First-principles data

Task: estimate the r²SCAN+rVV10 result for F3HgRb in Pnma.
Answer: V/N 17.9 Å3/atom
Experimentally, F3HgRb (Pm-3m) has a volume of 17.86 Å³/atom (diffraction).

Q: What does r²SCAN+rVV10 give for AlScSiTe in P-3m1?
A: The V/N is 23.6 Å3/atom.

Q: What does r2SCAN meta-GGA give for N6Ti4Zr in Cmcm?
A: The V/N is 10.1 Å3/atom.

Task: estimate the r²SCAN+rVV10 result for Ba4BiLiTe3 in Pnma.
Answer: V/N 40.1 Å3/atom

Task: estimate the r²SCAN+rVV10 result for Cl5Cs2H2Mg2N in Amm2.
Answer: V/N 22.4 Å3/atom

Task: estimate the r2SCAN meta-GGA result for CdN3Zr4 in P6_3/mmc.
Answer: V/N 14.7 Å3/atom

Task: estimate the r²SCAN+rVV10 result for Cs5As3O10 in P212121.
Answer: V/N 20.9 Å3/atom

Q: What does r²SCANh give for Ba2CaCrO6 in Fm-3m?
A: The V/N is 13.7 Å3/atom.

Q: What does r²SCANh give for yttrium monoaluminate in Pbcm?
A: The V/N is 10.1 Å3/atom.
Experimentally, YAlO3 (P63/mmc) has a volume of 12.34 Å³/atom (diffraction).

Q: What does r2SCAN meta-GGA give for AlGa2Se3 in P-3c1?
A: The V/N is 25.9 Å3/atom.

Task: estimate the HSE06 hybrid DFT result for O3-sodium chromium oxide.
Answer: V/N 10.1 Å3/atom

Task: estimate the r2SCAN meta-GGA result for Nd3O12Tl3W in R3.
Answer: V/N 14.7 Å3/atom